First-principles data

Compound	Symmetry	System	Functional	Remark	Result	observed
Ga2Al2N3Sb	#38	-	MVS	doubtful	density of states within about 0.2 eV of the Fermi level 0.231 states/eV per atom	-
Ti4PtPd	#123	-	AM05	-	density of states within about 0.2 eV of the Fermi level 0.604 states/eV per atom	-
TaTi3C2N2	#156	-	MS0	-	density of states within about 0.2 eV of the Fermi level 0.289 states/eV per atom	-
GeSiC	#44	-1.5% strain applied along the [100] axis	r²SCAN	-	density of states within about 0.2 eV of the Fermi level 0.070 states/eV per atom; energy relative to the unstrained cell 2.729 meV/atom; uniaxial stress, positive in tension -3.834 GPa	-
Ag2GaSn	P4/mmm	-	SCAN+rVV10	-	density of states within about 0.2 eV of the Fermi level 0.296 states/eV per atom; mean Fermi velocity 12.42 10⁵ m/s	-
MgHf3N4	#221	-	r²SCAN	-	density of states within about 0.2 eV of the Fermi level 0.141 states/eV per atom; shear modulus (Hill average) 197.6 GPa; Young's modulus (Hill average) 475.9 GPa; elastic constant C11 572.2 GPa; elastic constant C12 115.9 GPa; elastic constant C44 179.5 GPa	-
SnPt2Se6	P-3m1	at 8 GPa	LDA	-	density of states within about 0.2 eV of the Fermi level 0.241 states/eV per atom	-
body-centered cubic lithium	-	-1.2% strain applied along the [001] axis	WC	-	density of states within about 0.2 eV of the Fermi level 0.484 states/eV per atom; mean Fermi velocity 8.432 10⁵ m/s; Drude plasma energy (mean over directions) 6.645 eV; Drude plasma energy (in the basal plane) 6.638 eV; Drude plasma energy (along c) 6.659 eV; resistivity times mean free path, ρλ (mean over directions) 9.665 10⁻¹⁶ Ω m²	unstrained Li (Im-3m): plasma energy 6.4 eV (by fitting optical data), plasma energy 6.4 eV (Drude fit to optical data)
IrAu3	#221	-	MS2	doubtful	density of states within about 0.2 eV of the Fermi level 0.838 states/eV per atom	-
Hf2Nb3N4	P-3m1	-	vdW-DF-cx	-	density of states within about 0.2 eV of the Fermi level 0.348 states/eV per atom	-
Hf2ZrCN2	#156	-	HSE06	-	density of states within about 0.2 eV of the Fermi level 0.223 states/eV per atom	-
Co2PtPdSi2	#99	-	SCAN	-	density of states within about 0.2 eV of the Fermi level 0.682 states/eV per atom	-
Pt2CuGa	#123	in the unit cell of Pt2CuAl	HISS	-	density of states within about 0.2 eV of the Fermi level 0.169 states/eV per atom; mean Fermi velocity 8.432 10⁵ m/s	-
VIrCo	#194	+1.5% biaxial (0001) strain at constant perpendicular cell length	HSE06	-	density of states within about 0.2 eV of the Fermi level 0.446 states/eV per atom; energy relative to the unstrained cell 12.65 meV/atom; mean in-plane stress, positive in tension 10.89 GPa	-
CaLaPdCu	#38	-	HSEsol	-	density of states within about 0.2 eV of the Fermi level 0.557 states/eV per atom; mean Fermi velocity 4.314 10⁵ m/s	-
MgRuIrAl	F-43m	-	r²SCAN	-	density of states within about 0.2 eV of the Fermi level 0.807 states/eV per atom; mean Fermi velocity 5.426 10⁵ m/s; Drude plasma energy (mean over directions) 7.438 eV; resistivity times mean free path, ρλ (mean over directions) 5.897 10⁻¹⁶ Ω m²	-
RhPdNi2Ge2	#99	-	PBEsol	-	density of states within about 0.2 eV of the Fermi level 0.389 states/eV per atom; shear modulus (Hill average) 61.72 GPa; Young's modulus (Hill average) 168.2 GPa; elastic constant C11 242.7 GPa; elastic constant C12 190.6 GPa; elastic constant C13 161.3 GPa	-
MnIrCu2	I4/mmm	-	HSE06	-	density of states within about 0.2 eV of the Fermi level 0.421 states/eV per atom; spin polarisation near the Fermi level 2.81 %; largest spin moment on one atom 4.284 μB	-
Sc2HfCu	#123	-	PBEsol	-	density of states within about 0.2 eV of the Fermi level 1.018 states/eV per atom; mean Fermi velocity 2.798 10⁵ m/s	-
La2ScSi2	#71	-	r²SCAN	-	density of states within about 0.2 eV of the Fermi level 0.921 states/eV per atom; Drude plasma energy (mean over directions) 2.719 eV; resistivity times mean free path, ρλ (mean over directions) 21.87 10⁻¹⁶ Ω m²	-
W2IrRu	#139	-	vdW-DF-cx	-	density of states within about 0.2 eV of the Fermi level 0.767 states/eV per atom; mean Fermi velocity 6.054 10⁵ m/s	-
ordered MgLaAgSi1.5Ge0.5	#5	-	HISS	-	density of states within about 0.2 eV of the Fermi level 0.318 states/eV per atom	-
Hf2IrRh	#225	in the unit cell of Y2IrRh	PBEsol	-	density of states within about 0.2 eV of the Fermi level 0.913 states/eV per atom; mean Fermi velocity 4.641 10⁵ m/s; Drude plasma energy (mean over directions) 5.590 eV; resistivity times mean free path, ρλ (mean over directions) 8.018 10⁻¹⁶ Ω m²	-
Pb4PBiO	#107	-	PBEsol	-	density of states within about 0.2 eV of the Fermi level 0.209 states/eV per atom	-